r2SCAN predicts that Mn3CoP4O16 [Pm] has a net magnetization of 0.00 μB per atom.
PBE gives monoclinic HfO6SnSr2 [C2/m, no. 12] (pressurized to 4.5 GPa) a me* of 0.39 m0.
PET-OMat-S (machine-learned potential) predicts that MgY2NiAg [Cmmm] has a G_VRH of 21.22 GPa, an isotropic Young's modulus in the Voigt–Reuss–Hill (VRH) scheme of 56.98 GPa, a Hill-averaged Poisson ratio of 0.343, an aggregate compressional wave velocity VP of 4.035 km/s, a transverse elastic wave velocity in the polycrystal of 1.974 km/s and a Debye temperature derived from elastic moduli of 233.9 K.
PBE predicts that Ag2InGaO4 [P-6m2] has a formation enthalpy of -1.08 eV/atom.
r2SCAN+D3(BJ)+SOC predicts that β-tin nitride [P6_3/m, no. 176] (initial structure: P63) has an atomic volume of 16.5 Å^3/atom.
r2SCAN predicts that IrRh2Co9 [P-62m] (+2.25% biaxial strain in the (0001) plane) has a net magnetization of 1.54 μB per atom.
PBE+U gives La6AgIn [P-6m2] (on the lattice of Eu6AgIn) a theoretical bandgap of 0.00 eV.
PBE+D3(BJ) gives orthorhombic AlB3N4 [Imm2, no. 44] a theoretical lowest direct bandgap of 2.924 eV.
MACE-MPA-0 (machine-learned potential) predicts that orthorhombic MoN3Nb2 [Immm, no. 71] has a lowest optical phonon frequency at Γ (imaginary shown as negative) of -180.3 1/cm.
PBE predicts that orthorhombic Ni3Sb [Pmmn, no. 59] has an atomic volume of 13.0 Å^3/atom. Measurements on Ni3Sb (Pmmn) find a volume of 13.02 Å³/atom (diffraction).
HSE06@PBE predicts that monoclinic AlIn3N4 [Pm, no. 6] has a theoretical bandgap of 1.20 eV.
MACE-MPA-0 (machine-learned potential) gives double perovskite CrFeLa2O6 [R-3, no. 148] (under uniaxial strain of -2% in the [0001] direction) (remark: not the ground state) a strain energy of 3.142 meV atom⁻¹ and a tension-positive uniaxial stress of -4.018 GPa.